Simulation summary

| Crystal | Symmetry | System | Theory | Remark | Result | observed |
|---|---|---|---|---|---|---|
| Zr5In | Cmmm | - | HSE06 hybrid DFT | doubtful: the average over energy may be far from the value at the Fermi level itself, and can even change the other way | electronic DOS in a window of about ±0.2 eV centered on the Fermi energy 0.943 states/eV per atom | - |
| Al2CO | P-4m2, No. 115 | +2% isotropic strain within the (001) plane | r2SCAN meta-GGA | - | lattice strain Δd/d0 of the (001) planes -2.873 % | - |
| BaLaAgS3 | Cmcm | +1.5% uniaxial strain along [001] | MACE-MPA-0 (machine-learned potential) | without LO-TO splitting | top zone-centre optical mode 252 cm^-1 | - |
| AgZn3InS5 | P1, No. 1 | under 1 GPa pressure | DFT (PBEsol) | - | lowest q = 0 optical phonon frequency ν_opt (minus sign if imaginary) 45.05 cm^-1 | - |
| Y4Pb7Ge | Cm | - | optB88-vdW | - | calculated VBM–CBM gap 0.00 eV | - |
| Ti2V2GeSi | P4mm, No. 99 | - | MACE-MPA-0 (machine-learned potential) | - | ΔEf -0.64 eV per atom | - |
| cubic Na3Sb | - | -0.5% uniaxial strain parallel to [001] | vdW-DF3-opt1 | - | average volume per atom 25.6 Å³/atom | unstrained Na3Sb (P63/mmc): volume = 29.48 Å³/atom (diffraction) |
| Ti2Sn2O7 | C2/m, No. 12 | - | MACE-MPA-0 (machine-learned potential) | without LO-TO splitting | top zone-centre optical mode 649 cm^-1 | - |
| BaSrLuBiO6 | F-43m, No. 216 | - | SevenNet-l3i5+D3(BJ) (machine-learned potential) | - | average volume per atom 15.4 Å³/atom | - |
| Cs2Cd2SSe2 | C2/m, No. 12 | - | RS-DDH | - | calculated minimum direct band gap 2.878 eV | - |
| MgTaIr2 | P4/mmm, No. 123 | - | HSE03 | - | calculated VBM–CBM gap 0.00 eV | - |
| Ir2PtZn4 | Cmmm | - | HSE06 hybrid DFT | - | calculated VBM–CBM gap 0.00 eV | - |
| Y2CuO2 | I4/mmm, No. 139 | - | MACE-MPA-0 (machine-learned potential) | without LO-TO splitting | top zone-centre optical mode 479 cm^-1 | - |
| Ba2PdLi | R3m, No. 160 | - | r2SCAN meta-GGA | doubtful: differences from other cells or methods may come from unequal k-meshes, smearings or other settings; without LO-TO splitting | top zone-centre optical mode 317 cm^-1 | - |
| CeCuGe | P63/mmc | +1.6% biaxial strain in the (0001) plane, other dimensions held | DFT (PBEsol) | without LO-TO splitting | top zone-centre optical mode 217 cm^-1 | - |
| AlBN2 | Cm | at 1.5 GPa | rev-vdW-DF2 | - | average volume per atom 9.0 Å³/atom | - |
| α-PbO2-type TiO2 | - | +2.4% strain along [010], no Poisson relaxation | r2SCAN meta-GGA | - | εs 72.8 | unstrained TiO2 (rutile, P42/mnm): static permittivity = 90 (microwave substrate) |
| Zr3AuN | Pm-3m, No. 221 | - | DFT (PBEsol) | - | lowest q = 0 optical phonon frequency ν_opt (minus sign if imaginary) 86.41 cm^-1 | - |
| RbGaO2 | I-42d, No. 122 | - | DFT (PBEsol) | - | average volume per atom 16.1 Å³/atom | - |
| TaAgAl | I4mm, No. 107 | - | DFT (PBEsol) | - | elastic Debye temperature θD 303.9 K | - |
| PtPdAl2 | Fm-3m, No. 225 | - | DFT (PBEsol) | - | ΔEf -0.95 eV per atom | - |
| MnSnF6 | R-3, No. 148 | - | r²SCAN+rVV10 | not the ground state; doubtful: it includes the strain energy of another functional's geometry | ΔEf -2.86 eV per atom | - |
| WRuIrCo | Pmmm | - | SevenNet-0 (machine-learned potential) | - | lowest q = 0 optical phonon frequency ν_opt (minus sign if imaginary) 74.13 cm^-1 | - |
| Na2LaO6I | R-3, No. 148 | +2% isotropic strain within the (11-20) plane | HSE06+BSE | doubtful | lowest direct exciton binding energy 1.569 eV; index of refraction at 589 nm (excitons included) 1.914 | - |